Computed values

With DFT-r2SCAN, we obtain for orthorhombic V2Si (#62) a bulk modulus of 199 GPa.

With r2SCAN+rVV10, we obtain for ilmenite NaBiO3 a bulk modulus of 72 GPa.

Calculations on cubic NbRh3 (#221) (spin-paired calculation) with DFT-r2SCAN yield a bulk modulus of 274 GPa.

Calculations on UTc2Si2 (I4/mmm) with DFT-r2SCAN yield a bulk modulus of 160 GPa.

With DFT-PBE, we obtain for Cu4Be3B3S10 (C2) a bulk modulus of 99 GPa.

With DFT-r2SCAN, we obtain for tetragonal CsAgF2 (#123) a bulk modulus of 24 GPa.

With DFT-r2SCAN, we obtain for orthorhombic ScPd2Au7 (#65) a bulk modulus of 152 GPa.

With r2SCAN+rVV10, we obtain for rhombohedral Sc3CNCl2 (#160) a bulk modulus of 64 GPa.

With DFT-r2SCAN, we obtain for LiZnP (F-43m) a bulk modulus of 70 GPa.

With DFT-PBE, we obtain for tetragonal AlSi7 (#121) a bulk modulus of 79 GPa.

With DFT-r2SCAN, we obtain for cubic Ba2WMoO6 (#225) a bulk modulus of 177 GPa.

With DFT-r2SCAN, we obtain for orthorhombic Rh4Pt4Sb (#65) a bulk modulus of 224 GPa.

Calculations on triclinic KCrVO6 (#2) with r2SCAN+rVV10 yield a bulk modulus of 26 GPa.

With r2SCAN+U, we obtain for triclinic CrZrF6 (#2) a bulk modulus of 8 GPa.

With r2SCAN+rVV10, we obtain for monoclinic VSbO4 (#11) a bulk modulus of 28 GPa.

Calculations on tetragonal Os4Pt4In2P (#123) with DFT-r2SCAN yield a bulk modulus of 245 GPa.

Calculations on cubic OsBe (#221) with DFT-r2SCAN yield a bulk modulus of 280 GPa.

With DFT-r2SCAN, we obtain for tetragonal ordered PtCd0.5Zn0.5 (#123) a bulk modulus of 176 GPa.

With DFT-r2SCAN, we obtain for monoclinic NaTiVO4 (#11) a bulk modulus of 84 GPa.

Calculations on hexagonal CaAgP (#189) with DFT-r2SCAN yield a bulk modulus of 73 GPa.

With DFT-r2SCAN, we obtain for rhombohedral LiTaTeO6 (#146) a bulk modulus of 124 GPa.

Calculations on tetragonal RuB (#109) with DFT-r2SCAN yield a bulk modulus of 325 GPa. In the lab, RuB (P-6m2) shows a bulk modulus of 261 GPa (powder).

With DFT-r2SCAN, we obtain for hexagonal TaNiB (#189) a bulk modulus of 287 GPa.

Calculations on tetragonal Eu2Lu4Al5 (#139) with DFT-r2SCAN yield a bulk modulus of 48 GPa.